| compound | space group | system | method | remark | result | observed |
|---|---|---|---|---|---|---|
| monoclinic YCI | C2/m | - | r2SCAN, from the optical spectrum | - | intraband plasma frequency 2.92 eV | - |
| hexagonal MgAuGa | P-62m | (10-11)-oriented surface | r2SCAN meta-GGA | - | surface formation energy 0.84 J/m² | - |
| chalcopyrite CuGaS2 | I-42d | - | Boltzmann equation in r2SCAN | - | off-diagonal share of the lattice thermal conductivity at 300 K from r2SCAN Boltzmann transport 1.51 %; ratio of κL in the most conductive direction to that in the least conductive at 300 K (Boltzmann transport, r²SCAN) 1.13; lattice thermal conductivity along the least conductive direction at 300 K (BTE, r2SCAN) 10.67 W m-1 K-1; average phonon linewidth-to-frequency ratio at 300 K from the Boltzmann transport equation with r2SCAN 2.78 %; r2SCAN direction-averaged lattice thermal conductivity κL at 300 K 11.14 W m-1 K-1 | thermal conductivity = 9.3 W/(m K) (295 K) |
| trigonal Ba8Nb7O24 | P-3m1 | - | r2SCAN meta-GGA | - | bulk modulus K 141 GPa | - |
| monoclinic Na2Er(CO3)(PO4) | P21/m | - | PBE0 | 4f levels left out | calculated minimum direct band gap 7.16 eV; bandgap calculated with spin–orbit coupling (SOC) 7.15 eV | - |
| trigonal Hf3OsCu2 | P-3m1 | (0001)-oriented surface | r2SCAN meta-GGA | - | surface formation energy 1.92 J/m² | - |
| monoclinic Ag2CuFeO4 | P2/m | - | r2SCAN+U | - | highest Γ-point phonon frequency without LO–TO splitting 613 cm⁻¹; relative contribution of the strongest band to the total infrared intensity 38 %; band strength A of the most intense infrared absorption 1629 km/mol per formula unit; total IR intensity per unit volume 44.60 km/mol per Å³; strongest IR peak wavenumber 387 cm⁻¹ | - |
| YCu4Si2 | Cmmm | (130) surface | r2SCAN meta-GGA | - | surface formation energy 1.48 J/m² | - |
| orthorhombic La3Mg7In4 | Immm | - | r2SCAN+rVV10 | - | cell volume per atom 26.2 Å³/atom | - |
| orthorhombic Cu2ZnIn2S5 | C2221 | temperature: 300 | r2SCAN meta-GGA | - | r2SCAN BTE lattice thermal conductivity along c at 300 K 7.58 W m-1 K-1 | - |
| hexagonal YCo3Ni2 | P6/mmm | - | r2SCAN meta-GGA | - | largest local moment 1.87 μB; volume magnetization μ0M 0.83 T; abs((N_↑ − N_↓)/(N_↑ + N_↓)) at EF 65 %; min(E_non-FM) − EFM 44 meV per magnetic atom | - |
| Li3VO4 | Pmn21 | - | r2SCAN meta-GGA | - | total magnetic moment per atom 0.00 μ_B/atom | - |
| monoclinic Sr2Co(BO3)2 | C2/m | - | r2SCAN+U | - | bulk modulus K 111 GPa | - |
| La3MgN | Pm-3m | - | isotropic Eliashberg theory in r2SCAN | - | superconducting Tc within the isotropic approximation to Eliashberg theory 1.7 K | - |
| orthorhombic Sc3RuC4 | Immm | - | r2SCAN meta-GGA | - | modulus of elasticity in shear 120 GPa; E-modulus 299 GPa | - |
| rhombohedral InSnTe | R-3m | - | r2SCAN+rVV10 | - | formation enthalpy -0.28 eV per atom | - |
| tetragonal Bi2OSe2 | P4/nmm | - | perturbation theory (r2SCAN) | - | optical dielectric constant (AMSET input) 16.7 | - |
| orthorhombic indium monoselenide (InSe) | Pnnm | - | HSE06 hybrid DFT | - | calculated minimum direct band gap 1.88 eV | InSe (layered): smallest direct gap = 1.42 eV (optical) |
| Sr3Ga2O6 | R-3 | - | HSE06 hybrid DFT | - | calculated minimum direct band gap 4.47 eV; calculated density 4.63 g cm⁻³; energy relative to competing phases 45 meV per atom | - |
| cubic Ti6SnSb | Pm-3 | - | DFT (PBEsol) | - | calculated density 6.36 g cm⁻³; energy relative to competing phases 3 meV per atom; DOS at the Fermi level 1.70 per eV per atom | - |
| orthorhombic Y3O4Cl | Cmcm | - | r2SCAN meta-GGA | - | total magnetic moment per atom 0.00 μ_B/atom | - |
| WGe2 | I4/mmm | (101) surface | r2SCAN meta-GGA | - | workfunction 4.93 eV | - |
| monoclinic Hg3Tl3S | P21/m | - | phonons alone in r2SCAN, at 300 K | - | electron λ_mfp (300 K, r2SCAN) 4.1 nm | - |
| monoclinic TlGaSe3 | P21/c | - | HSE06 hybrid DFT | - | calculated minimum direct band gap 2.48 eV | - |
| antiperovskite Nd3PbN | Pm-3m | - | r2SCAN meta-GGA | - | width of the hyperbolic energy window 0.00 eV; CIELAB chroma 2; L* 72; CIE a* 2; CIE b* -1; minimum plasma energy over polarizations 4.10 eV | - |
| monoclinic CuMgS3 | C2/c | - | r2SCAN meta-GGA | - | calculated density 3.16 g cm⁻³; energy relative to competing phases 283 meV per atom; cohesive energy 3.40 eV per atom | - |
| BiNiIO6 | P-31c | - | r2SCAN+U | without scattering by spins | lattice thermal conductivity along the a axis at 300 K from the Boltzmann transport equation with r2SCAN+U 4.92 W m-1 K-1; lattice thermal conductivity along the b axis at 300 K (BTE, r2SCAN+U) 4.92 W m-1 K-1; κL along c at 300 K (r2SCAN+U, phonon BTE) 4.24 W m-1 K-1; lattice thermal conductivity along the most conductive direction at 300 K (BTE, r2SCAN+U) 4.92 W m-1 K-1; κl,avg (300 K, isotopically pure, BTE, r²SCAN+U) 4.71 W m-1 K-1 | - |
| tetragonal tristrontium aluminate (Sr3Al2O6) | I4/mmm | - | derived from AMSET without the carriers' screening of phonons (r2SCAN's bands fitted to HSE06's, with spin-orbit coupling), and from the phonons' Boltzmann equation (r2SCAN) | - | peak n-type ZT at 900 K with the lattice thermal conductivity scaled from 300 K 0.0667 | - |
| cubic ThCu4Au | F-43m | - | r2SCAN meta-GGA | - | formation enthalpy -0.30 eV per atom | - |
| rhombohedral iron(III) fluoride | - | - | r2SCAN+rVV10 | - | largest local moment 3.98 μB; volume magnetization μ0M 0.00 T; min(E_non-FM) − EFM -180 meV per magnetic atom | ordered moment = 4.45 μB (rhombohedral, for Fe, neutron diffraction), saturation magnetisation = 0.004 T (300 K, weak ferromagnetic moment) |
| monoclinic TlCrAsO6 | C2 | - | r2SCAN+U | - | formation enthalpy -1.49 eV per atom | - |
| tetragonal CuIn3Sb2Te2 | P-4m2 | - | Boltzmann equation in r2SCAN | - | off-diagonal share of the lattice thermal conductivity at 300 K from r2SCAN Boltzmann transport 1.16 %; average phonon linewidth-to-frequency ratio at 300 K from the Boltzmann transport equation with r2SCAN 1.34 % | - |